{"formula": "rhombohedral ordered Mg0.5Zn0.5O", "sg": "R3m", "case": "at 6 GPa", "xc": "ωB97X", "calculated minimum direct band gap [eV]": 8.547, "measured": "Mg0.5Zn0.5O (alloy, P63mc): band gap = 4.5 eV (film)"}
{"formula": "trigonal Ga2SrGe2", "sg": "P-3m1", "xc": "r2SCAN", "crystal density [g/cm³]": 5.331, "mean nearest-neighbour distance [angstrom]": 2.669, "a [angstrom]": 4.235, "c-axis lattice parameter [angstrom]": 7.468, "mean bond length between the Ga site and its 4 nearest neighbours [angstrom]": 2.578}